Computed values

* UBaSi2O8 in No. 63, Vac_O⁰ defect (site 2 of 5), 24-atom supercell, referenced to the pure elements: HSE06 hybrid DFT (remark: doubtful: it includes the strain energy of another functional's geometry) defect formation enthalpy ΔHf 3.98 eV
* NaMg2AlSe4 in I-42m, (100) surface, 6.3 Å film: SOGGA conduction band minimum below the vacuum level 3.72 eV
* In5Rh in No. 140, Pb_In defect (10-fold site), 1 out of 20: DFT (PBEsol) (remark: doubtful) electronic density of states near the Fermi level (within about 0.4 eV) 0.386 states/eV per atom
* PtLaAs in No. 194, Pb_As defect, 1 out of 12: HISS electronic density of states near the Fermi level (within about 0.4 eV) 0.152 states/eV per atom
* K3MoO3F3 in R3, Ta substituting for Mo, 25% Ta: HSE06 hybrid DFT a 6.272 angstrom, lattice constant c 15.52 angstrom, average nearest-neighbor distance at the 3-coordinate dopant site 1.860 angstrom, volume change per atom 0.929 %
* CsTe2O6 in No. 227, Xe_i⁰ defect, 36-atom supercell, referenced to the pure elements: TM (remark: doubtful: it includes the strain energy of another functional's geometry) defect formation enthalpy ΔHf 4.11 eV
* ordered GaAlSTe0.5Se1.5 in No. 1: r2SCAN meta-GGA bulk elastic modulus 33 GPa
* Sc5Y2N7 in No. 12: DFT (PBEsol) (remark: without LO-TO splitting) ω_max(Γ) 606 1/cm
* GaIr3Y2 in No. 166: DFT (PBEsol) electronic density of states near the Fermi level (within about 0.4 eV) 0.648 states/eV per atom
* AgAuSr(11-20) surface in No. 187, 11.8 Å thin film: DFT (PBEsol) WF 3.44 eV
* In3NSb2 in No. 119, Sn_In defect (next to 4 Sb), 1 out of 15: HSE06 hybrid DFT electronic density of states near the Fermi level (within about 0.4 eV) 0.134 states/eV per atom
* Ba3Sc4O9 in R-3m, Mn substituting for Sc (site 2 of 2), 1 in 12: DFT (PBEsol) total spin moment ms of the cell 4 μB, largest single-site spin moment (m_max) 3.256 μB
* Ta2SnSe4 in Imm2: SevenNet-l3i5 (machine-learned potential) formation energy per atom -0.69 eV/atom
* BiLu2O2 in No. 139: DFT (PBEsol) formation energy per atom -2.68 eV/atom
* ordered Ru3Al2Si0.5Ge0.5 in No. 12: PET-MAD-S 1.6 (machine-learned potential) bulk elastic modulus 209 GPa
* In2BaO4 in No. 141: mBEEF theoretical widest band gap in the vicinity of the Fermi level 2.333 eV, theoretical energy gap between occupied and unoccupied states 2.333 eV; vs expt.: In2BaO4 (monoclinic, P21/c): band gap 2.8 eV (powder, diffuse reflectance)
* Al9NiPt5 in No. 156: r2SCAN meta-GGA a 4.177 angstrom, lattice constant c 15.46 angstrom
* PtSc6P2Se3 in No. 2, Pt_P⁰ defect, supercell of 36 atoms: r2SCAN meta-GGA average displacement of first-nearest-neighbor atoms away from the defect site 0.042 angstrom, maximum atomic displacement in the host lattice 0.525 angstrom
* InSbSe in No. 6: PET-OMAD-S+D3(BJ) (machine-learned potential) bulk elastic modulus 25 GPa
* rock salt calcium selenide in No. 225: r2SCANh theoretical VBM–CBM gap 3.11 eV; vs expt.: band gap 3.85 eV (NaCl structure, 2 K, indirect, X-Gamma)
* ZrTiTe4 in P2/m, Sc substituting for Ti, 1 in 4: r2SCAN+D3(BJ) substitutional energy -1.16 eV
* HfTe in No. 187, Hf_i⁰ defect, 36-site supercell, μ_Te at the Te-rich limit: HSE06 hybrid DFT (remark: doubtful: it includes the strain energy of another functional's geometry) defect formation enthalpy ΔHf 7.35 eV
* SnSc5Te5 in No. 12: HSE12s electronic density of states near the Fermi level (within about 0.4 eV) 0.238 states/eV per atom
* TaTi2ZrN4 in No. 10, Sb_Ta defect, 1 out of 4: PET-OMat-S (machine-learned potential) substitutional energy 5.42 eV